Compound, Space group, Case, Method, Remark, Result, experiment
AlB2-type magnesium diboride, -, -, HSE03, -, theoretical band gap 0.0 eV, "band gap = 0 eV (a metal, no gap)"
cubic HfNiCuIn, "F-43m, #216", -2% biaxial strain in the (001) plane, DFT (PBEsol), -, volume 15 Å³ per atom, -
Nb8Ag, I4/mmm, -, MVS, -, theoretical band gap 0.0 eV, -
trigonal CdHg5Te6, "P3m1, #156", +0.8% uniaxial strain along [0001], hybrid DFT (HSE06), -, volume 35 Å³ per atom, -
monoclinic Ca4Ir3RhAg2, "Cm, #8", -, r2SCAN+SOC, -, formation energy -0.3 eV per atom, -
cubic TiNbTa4, "F-43m, #216", -, DFT (PBEsol), -, theoretical band gap 0.0 eV, -
monoclinic Ca2N2F, "C2/c, #15", +1% biaxial strain in the (001) plane, PET-OMat-S (machine-learned potential), -, volume 15 Å³ per atom, -
hexagonal YZrB4, "P6/mmm, #191", -, OFR2, -, volume 11 Å³ per atom, -
Heusler VNi2Ga, -, -, DFT (PBEsol), -, density of states within about 0.2 eV of the Fermi level 0.902 states/eV per atom; mean Fermi velocity 2.267 10⁵ m/s; shear modulus (Hill average) 41.35 GPa; Young's modulus (Hill average) 116.3 GPa; elastic constant C11 211.6 GPa; elastic constant C12 203.3 GPa, -
orthorhombic ordered Ba0.5Ca0.5MgAu2Sn, "C222, #21", -, DFT (PBEsol), -, density of states within about 0.4 eV of the Fermi level 0.501 states/eV per atom; shear modulus (Hill average) 17.69 GPa; Young's modulus (Hill average) 48.79 GPa; highest zone-centre vibration of the computed cell 239.9 cm⁻¹; energy of mixing from BaMgAu2Sn and CaMgAu2Sn in the I-4m2 structure 7.111 meV/atom; Poisson's ratio (Hill average) 0.379, -
normal spinel magnesium aluminate, -, -, hybrid DFT (HSE06), -, theoretical band gap 7.2 eV, -
hexagonal Zr3Ir2AgAl3, "P-62m, #189", -, PET-MAD-S 1.6 (machine-learned potential), -, formation energy -0.8 eV per atom, -
CuIn2AsSe2, I-4m2, -3% biaxial strain in the (001) plane, DFT (r2SCAN), -, volume 25 Å³ per atom, -
monoclinic AlSi3C3N, "Pm, #6", -, M08-HX, -, theoretical band gap 6.0 eV, -
triclinic Sc4La3GaO12, "P-1, #2", -, hybrid DFT (HSE06), -, theoretical band gap 4.5 eV, -
3R-tungsten disulfide, -, at 0.5 GPa, r2SCAN+D3(BJ), -, volume 18 Å³ per atom, WS2 (R3m) at ambient pressure: volume = 17.74 Å³/atom (diffraction)
trigonal Zr3AlC2N2, "P3m1, #156", -, DFT (PBEsol), -, density 5.351 g/cm³; mean distance to the nearest neighbour 2.128 Å; lattice constant a 3.751 Å; lattice constant c 8.982 Å; mean distance from the Zr site to its 4 nearest neighbours 2.184 Å, -
monoclinic CsAgAu2Se2, "C2/m, #12", -, optB88-vdW, doubtful: it relaxed to a cell whose proportions differ from the given one's by over 8%, formation energy -0.5 eV per atom, -
monoclinic ordered Cd0.6Zn0.4Se0.8Te0.2, "Cm, #8", -, hybrid DFT (HSE06), -, lattice constant a 22.14 Å; lattice constant b 4.275 Å; lattice constant c 6.078 Å; density 5.470 g/cm³; mean distance to the nearest neighbour 2.554 Å; β of the conventional cell 105.8 °, -
orthorhombic Pt4ZnCuAl2, "Cmmm, #65", -, DFT (r2SCAN), -, elastic Debye temperature 341.4 K, -
monoclinic Ba2MgIn3, "Cm, #8", "+1.5% biaxial strain in the (001) plane, other dimensions held", DFT (r2SCAN), doubtful: two programs disagree under PBEsol, longest distance from Ba to its first shell of neighbours 4.480 Å, -
cubic MoAu2, "Fd-3m, #227", -, DFT (PBEsol), -, formation energy 0.7 eV per atom, -
Rb4Pd2AsP3, Pm, -, DFT (r2SCAN), -, mean distance from P to its 3 nearest neighbours 2.337 Å; mean distance from As to its 3 nearest neighbours 2.459 Å, -
monoclinic Y3Sc2InN6, "C2/m, #12", -, hybrid DFT (HSE06), doubtful, mean electron effective mass 0.34 electron masses, -